Calculated properties

With GW (G0W0 from r2SCAN), we obtain for cubic K2TeBr6 (Fm-3m) (under uniaxial strain of -1% in the [001] direction) a theoretical smallest direct gap of 3.762 eV.

Calculations on AlSBr (R3m) with HSE06+D3 yield a theoretical smallest direct gap of 3.691 eV and a total energy with respect to the P21/m structure of 22.55 meV per atom.

Calculations on SrTeF6 (C2/m) with optB88-vdW yield a theoretical smallest direct gap of 4.408 eV.

With evGW@r2SCAN, we obtain for CdPb4S5 (I4/mmm) a theoretical smallest direct gap of 1.350 eV.

With BLYP, we obtain for RbNaSc2S4 (P-6m2) a theoretical smallest direct gap of 2.439 eV.

Calculations on scheelite-type LuVO4 ((001) plane strained biaxially by +0.8%) with HSE yield a theoretical smallest direct gap of 4.281 eV, a hole eff. mass (directional harmonic avg.) of 2.311 m_e, a strain energy of 1.294 meV per atom and a mean in-plane normal stress in the tension-positive convention of 2.352 GPa. In experiments on unstrained LuVO4 (I41/amd), the band gap is 3.87 eV (luminescence excitation spectra).

With TPSSh, we obtain for Ca4SbS2Cl (I4/mmm) a theoretical smallest direct gap of 1.904 eV.

Calculations on AgGaSTe (R3m) with HSE12 yield a theoretical smallest direct gap of 1.244 eV.